| Crystal | Space group | System | Functional | Remark | Result | lab value |
|---|---|---|---|---|---|---|
| Zn2SnSiAs4 (100) | I-42m | slab thickness = 11.4 Å | HSE06 | - | calculated lowest direct band-gap energy E_dir 1.099 eV | - |
| Ba5SrTa2N6 | Amm2 | - | PBEsol | doubtful: the cell and its end members may not have kept one structure | ΔH_mix relative to Sr3TaN3 (Cmcm) and Ba3TaN3 (Cmcm) 11.80 meV per atom | - |
| KOsOBr4 | C2/m | two-dimensional (2D) nanosheet, 2 monolayers | vdW-DF-cx | doubtful | cleaving energy 0.3 J m⁻² | - |
| BaH5O3Br | P4/nmm | substitutional sulfur on the bromine site (SBr), substituted fraction x = 1/4 | HSE06+D3(BJ) | - | calculated largest energy gap near the Fermi level 3.471 eV; calculated energy gap between occupied and unoccupied states 1.779 eV; M_tot per cell 1 Bohr magnetons; max. atomic spin moment m_s 0.867 Bohr magnetons | - |
| Y5InAl2 | Fmmm | neutral indium on the aluminum site (InAl), supercell of 32 atoms | r²SCAN | - | DOS near E_F (about ±0.4 eV) 0.904 states/eV per atom | - |
| Ti3Ni2 (110) | P4/mmm | slab thickness = 6.3 Å | AM05 | - | electron work function 3.4 eV | - |
| tetragonal YNbO4 | I41/a | Te substituting for Nb, 1 in 10 | PBEsol0 | - | calculated largest energy gap near the Fermi level 2.429 eV; calculated energy gap between occupied and unoccupied states 2.332 eV; M_tot per cell 1 Bohr magnetons; max. atomic spin moment m_s 0.167 Bohr magnetons | undoped YNbO4 (monoclinic fergusonite, C2/c): band gap 4.55 eV (powder, UV-vis diffuse reflectance) |
| L12 ScRh3 | - | - | PET-OMAD-S (machine-learned potential) | - | V/N 14 Å³ per atom | volume 14.83 Å³/atom (diffraction) |
| Cs2LiYI6 | Fm-3m | neutral Y-on-Li antisite, 40-atom cell | AM05 | doubtful | M_tot per cell 0.500 Bohr magnetons; max. atomic spin moment m_s 0.197 Bohr magnetons | - |
| wolframite-type scandium niobate | - | substitutional silver on the niobium site (AgNb), substituted fraction x = 1/4 | r2SCAN+D3(BJ)-ATM | - | calculated largest energy gap near the Fermi level 2.297 eV; calculated energy gap between occupied and unoccupied states 1.116 eV | ScNbO4 (P2/c): optical gap 4.8 eV (from a fit with excitons, not a Tauc plot, at room temperature, by diffuse reflectance, on a powder) |
| HfTaSi | I4/mmm | (001) surface, 7.2 Å film | HSEsol | doubtful: it includes the strain energy of another functional's geometry | surface formation energy 2.1 J m⁻² | - |
| CaNiPt3O8 | R-3m | - | r²SCAN | - | max. atomic spin moment m_s 1.700 Bohr magnetons | - |